Computed values

## orthorhombic GaSc₆Zn (Amm2, no. 38)
r2SCAN results
density: 3.80 g/cm^3
decomposition energy ΔEd (compound minus competing phases): 36 meV/atom
cohesive energy per atom: 3.83 eV per atom
electronic DOS g(EF): 0.74 per eV per atom

## cubic antiperovskite Ca₃NP
PBE results
volume per atom: 21.0 Å^3/atom
measured: volume = 21.16 Å³/atom (diffraction)

## LiSiBO4 (I-4)
an optimally tuned hybrid results
theoretical E_gap: 10.70 eV

## cubic HNZr (F4̄3m, no. 216), compare: mixture
PBE results
V_atom (PBE): 10.54 Å^3/atom
energy of formation calculated with the PBE functional: -1.099 eV per atom

## orthorhombic IrTa (Pnma, no. 62)
PBE results
ΔEf: -0.57 eV per atom

## ArSi3O6 (R-3m)
r2SCAN results
total magnetic moment per atom: 0.00 μB per atom

## triclinic Ac₄Lu₃O₁₂Y (P1̄, no. 2)
r2SCAN results
volume per atom: 15.5 Å^3/atom

## Mg2MnO4 (Imma)
r2SCAN results
ΔEf: -2.59 eV per atom